Simulation summary

- Al3As2Sb (Imm2), +3% biaxial strain in the (010) plane: SCAN+rVV10 calculated bandgap energy 1.27 eV
- B2 AlRu (Pm-3m): DFT-PBEsol calculated bandgap energy 0.00 eV; vs lab value: band gap = 0 eV (metallic, no gap)
- Ruddlesden-Popper Ba<sub>2</sub>SnO<sub>4</sub> (I4/mmm, No. 139), +1.6% biaxial strain in the (001) plane, other dimensions held: DFT-HSE06 calculated bandgap energy 4.14 eV
- Al2PSb (P3m1), +3% biaxial strain in the (0001) plane, other dimensions held: mTASK calculated bandgap energy 1.68 eV
- orthorhombic PtAgCuAl<sub>3</sub> (Pmm2, No. 25): DFT-HSE06 calculated bandgap energy 0.00 eV
- InAlBP3 (Cm), +1.2% uniaxial strain along [010]: WC calculated bandgap energy 0.48 eV
- half-Heusler CuMgBi: DFT-HSE06 calculated bandgap energy 0.00 eV
- hexagonal HfMoSi (P-62m, No. 189), on the lattice of TaMoSi: LDA (VWN) calculated bandgap energy 0.00 eV
- B2AsP (P3m1), 3 + 3 superlattice: r2SCAN0 calculated bandgap energy 2.48 eV
- tetragonal GeSi<sub>2</sub> (I4<sub>1</sub>/amd, No. 141), +1% uniaxial strain along [100]: GLLB-SC calculated bandgap energy 0.73 eV
- rhombohedral ordered In<sub>0.25</sub>Ga<sub>0.75</sub>P (R3m, No. 160): HLE17 calculated bandgap energy 1.37 eV
- tetragonal Na<sub>3</sub>Hg<sub>2</sub>In<sub>3</sub>Te<sub>8</sub> (P-4, No. 81): DFT-PBEsol calculated bandgap energy 0.54 eV
- tetragonal CaAgCuSi<sub>2</sub> (I-4m2, No. 119), at 4.5 GPa: DFT-HSE06 calculated bandgap energy 0.00 eV
- Ti2VAlN2 (Imm2): DFT-HSE06 calculated bandgap energy 0.00 eV
- monoclinic PtCuTe<sub>4</sub> (P2/m, No. 10): DFT-PBEsol calculated bandgap energy 0.00 eV
- tetragonal Li<sub>2</sub>TlGaTe<sub>4</sub> (I-4, No. 82): HISS calculated bandgap energy 1.87 eV
- Sr2YAgS4 (P2/m): DFT-HSE06 calculated bandgap energy 1.90 eV
- HgZnPb2As4 (I-4): HISS calculated bandgap energy 0.00 eV
- tetragonal Mg<sub>5</sub>PdZn (P4/mmm, No. 123): PBEsol+SOC calculated bandgap energy 0.00 eV
- In2PN (P-4m2): DFT-PBEsol calculated bandgap energy 0.00 eV
- monoclinic YCs<sub>2</sub>BiSeS<sub>3</sub> (Pm, No. 6): DFT-HSE06 calculated bandgap energy 2.50 eV
- orthorhombic TaMo<sub>3</sub>Au<sub>2</sub> (Amm2, No. 38): r2SCAN+D3(BJ)-ATM+SOC calculated bandgap energy 0.00 eV
- tetragonal BeZnGe<sub>2</sub>Bi<sub>4</sub> (I-4, No. 82): HISS calculated bandgap energy 0.00 eV
- Mg4SiGeO8 (P3m1): r2SCAN+D3(BJ) calculated bandgap energy 4.87 eV
- hexagonal CrB<sub>2</sub> (P6<sub>3</sub>/mmc, No. 194): DFT-HSE06 calculated bandgap energy 0.00 eV; vs lab value: CrB2 (P6/mmm): band gap = 0 eV (a metal, no gap)
- Ca6Se4S (C2): r2SCAN+D4 calculated bandgap energy 0.50 eV
- NaRb2TlCl6 (R-3): r2SCAN+SOC calculated bandgap energy 2.57 eV
- rhombohedral BaPbSe<sub>2</sub> (R-3m, No. 166): DFT-HSE06 calculated bandgap energy 2.27 eV
- tetragonal Ag<sub>2</sub>WS<sub>4</sub> (I-42m, No. 121), +3% uniaxial strain along [100], other dimensions held: DFT-HSE06 calculated bandgap energy 1.98 eV
- Ti4ZnInO2 (P-6m2), +2.4% biaxial strain in the (10-10) plane, other dimensions held: HISS calculated bandgap energy 0.00 eV
- tetragonal Mg<sub>3</sub>Y<sub>2</sub>Hf (P4/mmm, No. 123): PBEsol+SOC calculated bandgap energy 0.00 eV
- tetragonal ordered PbSe<sub>0.5</sub>Te<sub>0.5</sub> (P4/nmm, No. 129), +2.4% biaxial strain in the (001) plane: DFT-HSE06 calculated bandgap energy 0.96 eV; vs lab value: unstrained PbSe0.5Te0.5 (alloy, Fm-3m): band gap = 0.3 eV (300 K, optical gap)